ZrCo₅ (F-43m) | DFT (LDA) | formation energy from the elements -0.16 eV atom⁻¹
Pb₆SnSe₇ (R-3m) | LDA (VWN) (remark: doubtful: the gap is so narrow that the bands may be crossed or inverted) | calculated VBM–CBM gap 0.12 eV
YScGe₂O₇ (C2), -1.6% biaxial strain in the (001) plane | r2SCAN+D3(BJ)-ATM | strain energy per atom 4.222 meV atom⁻¹ | avg. in-plane stress (+ = tension) -3.283 GPa
Ti₄Cr (I4/m), +1.5% biaxial strain in the (001) plane | hybrid DFT (HSE06) | lowest ω_opt(Γ) (< 0 if imaginary) 111.8 cm-1
LaMo₂Si₂C (P4/mmm) | vdW-DF3-opt2 | formation energy from the elements -0.52 eV atom⁻¹
CuAl₅ (P-3m1) | hybrid DFT (HSE06) | lowest ω_opt(Γ) (< 0 if imaginary) 81.42 cm-1
WPd₃Cu₂ (P4/mmm) | PET-OMAD-S (machine-learned potential) | average volume per atom 13.6 A^3/atom
Rb₃Al₂GaBi₃H₃ (R3) | DFT (r2SCAN) | average volume per atom 28.1 A^3/atom
CaC₂-II (C2/c) | sX-LDA | calculated VBM–CBM gap 2.79 eV
2H-WS₂ | vdW-DF-cx | average volume per atom 17.6 A^3/atom [observed: volume 17.68 Å³/atom (diffraction)]
Ta₂CN (Cmc2₁) | hybrid DFT (HSE06) | density of states within about 0.2 eV of the Fermi energy 0.419 states/eV per atom
B2 CoAl (Pm-3m), +1.5% shear strain between [001] and [110] | HSEsol | density of states within about 0.2 eV of the Fermi energy 0.194 states/eV per atom | Fermi-surface average of vF 3.730 10⁵ m/s | strain energy per atom 1.367 meV atom⁻¹ | τ_shear 2.692 GPa
4H-Ag (P6₃/mmc), -2% biaxial strain in the (0001) plane | hybrid DFT (HSE06) | density of states within about 0.2 eV of the Fermi energy 0.234 states/eV per atom | Fermi-surface average of vF 14.99 10⁵ m/s | avg. in-plane stress (+ = tension) -4.142 GPa
Sn₂TiTe₆ (C2/m) | rev-vdW-DF2 | lowest ω_opt(Γ) (< 0 if imaginary) 23.22 cm-1
MnFe₂Pd₃ (P4/mmm), on the lattice of MnFe2Co3 | vdW-DF-C09 | total magnetic moment per atom 1.71 μB per atom
CaMg₂Al₂Se₆ (P1) | BLYP | formation energy from the elements -1.40 eV atom⁻¹
Ba2RuN2 (I4/mmm) | MS-B86bl | average volume per atom 23.0 A^3/atom
Ca₃SbCl₃ (Pm-3m) | DFT (LDA) (remark: doubtful: it includes the strain energy of another functional's geometry) | formation energy from the elements -2.02 eV atom⁻¹
Ge₃C (R-3m) | hybrid DFT (HSE06) | calculated VBM–CBM gap 0.00 eV
Al₄P₂AsSb (Pmm2) | PBEsol+D3(BJ)-ATM+SOC | average volume per atom 22.4 A^3/atom
GaS (C2/m) | GLLB-SC | calculated VBM–CBM gap 3.09 eV [observed: GaS (P63/mmc): band gap 2.53 eV]
α-quartz SiO2 (P3221), at 4 GPa | DFT (r2SCAN) | lowest ω_opt(Γ) (< 0 if imaginary) 145.6 cm-1 | orientation-averaged phonon thermal conductivity at 300 K 12.00 W/mK | phonon thermal conductivity κph in the plane normal to c at 300 K 8.475 W/mK | lattice thermal conductivity in the c direction at 300 K 19.04 W/mK | direction-averaged lattice contribution to the thermal conductivity at 300 K with every element isotopically pure 12.04 W/mK [observed: SiO2 (low quartz, P3121) at ambient pressure: thermal conductivity 6 W/(m K) (single crystal, in the basal plane, 298 K); SiO2 (quartz, P3121) at ambient pressure: thermal conductivity 8.8 W/(m K) (soil mineral component), thermal conductivity 13 W/(m K) (single crystal, along c, 298 K)]
LaWN3 (Pmc21) | DFT (r2SCAN) | mass density 9.275 g cm⁻³ | nearest-neighbor distance averaged over all atoms 2.015 angstrom | cell length a 3.955 angstrom | cell length b 5.684 angstrom | lattice parameter c 5.810 angstrom | average nearest-neighbor distance at the 8-coordinate La site 2.710 angstrom
CaTe (P63/mmc), at 1.5 GPa, started as NiAs type | hybrid DFT (HSE06) | calculated lowest direct band-gap energy E_dir 2.824 eV